Crystal, Space group, System, Method, Result, lab value
In2AlGaPAs3, Cm, -, DFT-r2SCAN, calculated smallest direct gap 0.993 eV, -
Sc3AlN4, R-3m, -, optB86b-vdW, calculated smallest direct gap 1.491 eV, -
In2Al2PAs3, P-4m2, -, HSE12, calculated smallest direct gap 1.961 eV, -
Bi2O2Se, I4/mmm, "+3% biaxial strain in the (110) plane, other dimensions held", B1WC, "calculated smallest direct gap 1.981 eV; energy relative to the unstrained cell 18.86 meV/atom; mean in-plane stress, positive in tension 5.516 GPa", -
Mg2Zn2OTe3, Cm, -, DFT-HSE06, calculated smallest direct gap 0.718 eV, -
tetragonal GaLiS2, "I-42d, no. 122", -, HSEsol, calculated smallest direct gap 4.262 eV; hole mass (harmonic mean over directions) 0.574 m_e, "GaLiS2 (orthorhombic Pna21): band gap = 4.15 eV (single crystal, optical absorption)"
trigonal PtHf3S3Se5, "P3m1, no. 156", "(0001) biaxial strain, ε = +2%", DFT-r2SCAN, calculated smallest direct gap 1.174 eV, -
orthorhombic Cd2BeO3, "Imm2, no. 44", -, DD-RSH-CAM, calculated smallest direct gap 2.847 eV, -
Al3P2As, P3m1, "+2.25% biaxial strain in the (0001) plane, other dimensions held", DFT-r2SCAN, calculated smallest direct gap 2.669 eV, -
monoclinic TaInO4, "C2/m, no. 12", +0.75% [010] uniaxial strain, DFT-r2SCAN, calculated smallest direct gap 4.662 eV, -
trigonal GaInSeTe, "P3m1, no. 156", "(0001) biaxial strain, ε = -1.5%", DD-r²SCANH+SOC, calculated smallest direct gap 0.966 eV, -
TiMnRhGe, F-43m, -1.6% biaxial strain in the (001) plane, DFT-HSE06, "calculated smallest direct gap 1.403 eV; energy relative to the unstrained cell 9.283 meV/atom; mean in-plane stress, positive in tension -7.266 GPa", -